Simulation summary

| Formula | Symmetry | System | experiment | Theory | Remark | Result |
|---|---|---|---|---|---|---|
| Ni3 O8 P2 | Cmce | - | Ni3 O8 P2 (P21/c): volume 10.65 Å³/atom (diffraction) | HSE | - | cell volume per atom 9.7 Å³ per atom |
| Cu7 Li1 V6 | C2/m | - | - | r²SCAN | - | mass per unit volume 7.15 g/cm3; E_compound − E_competing phases 38 meV atom⁻¹; cohesive energy (E_coh) 4.03 eV atom⁻¹; DOS(E_F) 0.56 per eV per atom |
| Ga5 O16 Ti6(0001) surface | R-3m | - | - | r²SCAN | - | electron work function 4.73 eV |
| Eu1 Nd1 Ni4 | F-43m | - | - | r²SCAN | - | bulk modulus B 109 GPa |
| B1 In1 Pd8 | P-31m | - | - | r²SCAN | - | calculated energy gap 0.00 eV |
| Ca4 Pt3 | I-43d | - | - | r²SCAN | - | mass per unit volume 7.47 g/cm3; cohesive energy (E_coh) 4.50 eV atom⁻¹; DOS(E_F) 0.348 per eV per atom |
| Hf1 Mo2 N4 | Pnnm | - | - | r²SCAN | - | rigidity modulus 179 GPa; elastic modulus 438 GPa |
| YAgS2 | R-3m | (01-12) surface | - | r²SCAN | perhaps lowered by a distortion | specific surface energy 0.43 J/m² |
| As8 In2 Mg3 Sn3 | P-42m | - | - | r2SCAN+rVV10 | - | mass per unit volume 4.72 g/cm3; E_compound − E_competing phases 51 meV atom⁻¹; cohesive energy (E_coh) 3.19 eV atom⁻¹ |
| Al1 Mo31 O48 | R3 | - | - | r2SCAN+U | - | mass per unit volume 6.57 g/cm3; E_compound − E_competing phases 7 meV atom⁻¹ |
| Ge2 Si1 Sn1 | I-42d | - | - | r²SCAN | - | E_form 0.04 eV atom⁻¹ |
| Ca6 K1 O17 V4 | C2/m | - | - | r2SCAN+U | - | rigidity modulus 24 GPa; elastic modulus 64 GPa |